First-principles data

formula	space group	system	lab value	functional	remark	result
HfSi₅N₈	R-3m, No. 166	-	-	SevenNet-l3i5+D3(BJ) (machine-learned potential)	-	C44 171.2 GPa; Poisson's ratio from the Hill-averaged bulk and shear moduli 0.250; polycrystalline longitudinal sound velocity 9.803 km s⁻¹; transverse elastic wave velocity in the polycrystal 5.657 km s⁻¹; Debye temperature (elastic) 896.5 K
LiInTe₂ (lithium indium telluride)	I-42d, No. 122	constrained to the LiGaTe₂ lattice	-	PET-OMat-S (machine-learned potential)	-	C44 14.98 GPa; Poisson's ratio from the Hill-averaged bulk and shear moduli 0.371; polycrystalline longitudinal sound velocity 3.111 km s⁻¹; transverse elastic wave velocity in the polycrystal 1.407 km s⁻¹; Debye temperature (elastic) 150.8 K
ZrCoAs (zirconium cobalt arsenide)	F-43m, No. 216	-	-	GGA-PBEsol	-	C44 82.93 GPa; Poisson's ratio from the Hill-averaged bulk and shear moduli 0.275; polycrystalline longitudinal sound velocity 6.068 km s⁻¹; transverse elastic wave velocity in the polycrystal 3.381 km s⁻¹; Debye temperature (elastic) 444.8 K
MgZn₂PAs	P3m1, No. 156	-	-	GGA-PBEsol	-	C44 27.72 GPa
WZ AlAs	-	constrained to the GaAs lattice	unstrained AlAs (F-43m): longitudinal speed of sound = 5.7 km/s (approximate, derived from GaAs/AlAs superlattice line frequencies with elastic model, along growth axis, Raman folded acoustic phonons); unstrained AlAs (sphalerite, F-43m): Debye temperature = 417 K; unstrained AlAs (zincblende, F-43m): Poisson's ratio = 0.3	MACE-MPA-0 (machine-learned potential)	-	C44 29.26 GPa; Poisson's ratio from the Hill-averaged bulk and shear moduli 0.316; polycrystalline longitudinal sound velocity 5.997 km s⁻¹; transverse elastic wave velocity in the polycrystal 3.111 km s⁻¹; Debye temperature (elastic) 360.9 K
Hg2ZnS2Se	P3m1	on the lattice of Cd2ZnS2Se	-	GGA-PBE	doubtful	C44 16.11 GPa; Poisson's ratio from the Hill-averaged bulk and shear moduli 0.369; polycrystalline longitudinal sound velocity 3.425 km s⁻¹; transverse elastic wave velocity in the polycrystal 1.561 km s⁻¹; Debye temperature (elastic) 178.6 K
MoP (molybdenum phosphide)	P-6m2, No. 187	-	-	PET-MAD-S 1.6 (machine-learned potential)	-	C44 152.5 GPa
Ga3Al2As4Sb	R3m	-	-	PET-OMat-S (machine-learned potential)	-	C44 32.48 GPa; Poisson's ratio from the Hill-averaged bulk and shear moduli 0.244; empirically predicted hardness H_V 5.504 GPa; polycrystalline longitudinal sound velocity 4.856 km s⁻¹; transverse elastic wave velocity in the polycrystal 2.825 km s⁻¹; Debye temperature (elastic) 319.6 K
rocksalt ZrN	Fm-3m, No. 225	at a pressure of 10 GPa	ZrN (Fm-3m) at ambient pressure: Poisson's ratio = 0.26, Debye temperature = 515 K (calorimetric, heat capacity); ZrN (rock salt, Fm-3m) at ambient pressure: C44 = 138 GPa	LDA	-	C44 132.4 GPa; Poisson's ratio from the Hill-averaged bulk and shear moduli 0.263; polycrystalline longitudinal sound velocity 8.562 km s⁻¹; transverse elastic wave velocity in the polycrystal 4.856 km s⁻¹; Debye temperature (elastic) 718.3 K
Ni-Ag-Cu compound NiAgCu₂	P4mm, No. 99	-	-	SevenNet-0 (machine-learned potential)	-	C44 52.61 GPa; Poisson's ratio from the Hill-averaged bulk and shear moduli 0.398; polycrystalline longitudinal sound velocity 4.378 km s⁻¹; transverse elastic wave velocity in the polycrystal 1.800 km s⁻¹; Debye temperature (elastic) 257.2 K
Cs₂FBr	P4/mmm, No. 123	-	-	PET-MAD-S 1.6 (machine-learned potential)	-	C44 4.45 GPa
NbZr₂O₆ (niobium zirconium oxide)	I4/mmm, No. 139	-	-	SevenNet-0 (machine-learned potential)	-	C44 53.59 GPa
WReO₆ (tungsten rhenium oxide)	P4/mmm, No. 123	-	-	PET-OMAD-S (machine-learned potential)	-	C44 66.98 GPa
BiRuO₃ (bismuth ruthenium oxide)	R3c, No. 161	-	-	MACE-MPA-0 (machine-learned potential)	-	C44 48.16 GPa; Poisson's ratio from the Hill-averaged bulk and shear moduli 0.366; polycrystalline longitudinal sound velocity 4.298 km s⁻¹; transverse elastic wave velocity in the polycrystal 1.976 km s⁻¹; Debye temperature (elastic) 283.6 K
NbWNiSi₆ (niobium tungsten nickel silicide)	I4mm, No. 107	-	-	PET-OMat-S (machine-learned potential)	-	C44 44.08 GPa; Poisson's ratio from the Hill-averaged bulk and shear moduli 0.303; polycrystalline longitudinal sound velocity 6.446 km s⁻¹; transverse elastic wave velocity in the polycrystal 3.428 km s⁻¹; Debye temperature (elastic) 477.0 K
Nb-Au compound NbAu	P4/nmm, No. 129	-	-	MACE-MPA-0 (machine-learned potential)	-	C44 46.74 GPa; Poisson's ratio from the Hill-averaged bulk and shear moduli 0.384; polycrystalline longitudinal sound velocity 3.767 km s⁻¹; transverse elastic wave velocity in the polycrystal 1.634 km s⁻¹; Debye temperature (elastic) 208.6 K